{"compound": "Br6RbSrU", "space_group": "#163", "method": "r2SCAN+U", "net spin moment [μB/atom]": 0.33}
{"compound": "MnRh5S8", "space_group": "#216", "method": "r²SCAN", "net spin moment [μB/atom]": 0.14}
{"compound": "C3Co12In4", "space_group": "#123", "method": "r²SCAN", "net spin moment [μB/atom]": 0.13}
{"compound": "CsMnS2", "space_group": "#15", "method": "r2SCAN+rVV10", "net spin moment [μB/atom]": 0.00}
{"compound": "AgRuO3", "space_group": "R-3c", "method": "r²SCAN", "net spin moment [μB/atom]": 0.00}
{"compound": "BaAgF4", "space_group": "Cmcm", "method": "r²SCAN", "net spin moment [μB/atom]": 0.00}
{"compound": "Co8Sn", "space_group": "#139", "method": "r²SCAN", "net spin moment [μB/atom]": 1.58}
{"compound": "Cu2MgMn4O24P6", "space_group": "#5", "method": "r2SCAN+U", "net spin moment [μB/atom]": 0.38}
{"compound": "GdSSeTl", "space_group": "#160", "method": "r2SCAN+rVV10", "net spin moment [μB/atom]": 0.00}
{"compound": "Li2SnTe4U", "space_group": "#10", "method": "r2SCAN+rVV10", "net spin moment [μB/atom]": 0.00}
{"compound": "Fe2RuSi", "space_group": "#99", "method": "r²SCAN", "net spin moment [μB/atom]": 0.00, "lab value": "Fe2RuSi (Fm-3m): saturation moment per atom 1.218 μB (saturation magnetization at 5 K)"}
{"compound": "Co3CuNi3", "space_group": "#176", "method": "r²SCAN", "net spin moment [μB/atom]": 1.12}
{"compound": "Br4CsMnTl", "space_group": "#11", "method": "r2SCAN+U+rVV10", "net spin moment [μB/atom]": 0.00}
{"compound": "Ba3FeO9Sn2", "space_group": "#164", "method": "r2SCAN+U", "net spin moment [μB/atom]": 0.27}
{"compound": "AlBaCuSr", "space_group": "#160", "method": "r2SCAN+rVV10", "net spin moment [μB/atom]": 0.12}
{"compound": "Mg2MoO6Ta", "space_group": "#11", "method": "r2SCAN+U", "net spin moment [μB/atom]": 0.00}
{"compound": "CaCl6KMo", "space_group": "#163", "method": "r2SCAN+U+rVV10", "net spin moment [μB/atom]": 0.33}
{"compound": "Ag2CuF8La", "space_group": "#2", "method": "r2SCAN+U", "net spin moment [μB/atom]": 0.00}
{"compound": "FeNiTi2", "space_group": "#225", "method": "r²SCAN", "net spin moment [μB/atom]": 0.27}
{"compound": "GdMn3O12Ra4", "space_group": "#166", "method": "r2SCAN+U", "net spin moment [μB/atom]": 0.75}
{"compound": "Tl3Y3PaS8", "space_group": "R-3m", "method": "r2SCAN+rVV10", "net spin moment [μB/atom]": 0.00}
{"compound": "Cu4GdTl", "space_group": "#216", "method": "r²SCAN", "net spin moment [μB/atom]": 0.00}
{"compound": "Ba2Co(SeO3)2Cl2", "space_group": "Pnnm", "method": "r2SCAN+U", "net spin moment [μB/atom]": 0.00}
{"compound": "Sc5Cl8 (pentascandium octachloride)", "space_group": "#12", "method": "r2SCAN+rVV10", "net spin moment [μB/atom]": 0.00}
{"compound": "Y4Si2C", "space_group": "C2/m", "method": "r²SCAN", "net spin moment [μB/atom]": 0.30}
{"compound": "Cs2PaS6U2", "space_group": "#12", "method": "r2SCAN+rVV10", "net spin moment [μB/atom]": 0.64}
{"compound": "Ni4Fe4PdS8", "space_group": "F-43m", "method": "r²SCAN", "net spin moment [μB/atom]": 0.00}
{"compound": "Ni2PdSc4", "space_group": "#166", "method": "r²SCAN", "net spin moment [μB/atom]": 0.03}
{"compound": "Ge12InNi4Yb7", "space_group": "#83", "method": "r²SCAN", "net spin moment [μB/atom]": 0.01}
{"compound": "Ga3Ni12Si", "space_group": "#123", "method": "r²SCAN", "net spin moment [μB/atom]": 0.20}
{"compound": "BaLa2O5Ti", "space_group": "#71", "method": "r2SCAN+U", "net spin moment [μB/atom]": 0.00}
{"compound": "Co2CuY3", "space_group": "#123", "method": "r²SCAN", "net spin moment [μB/atom]": 0.00}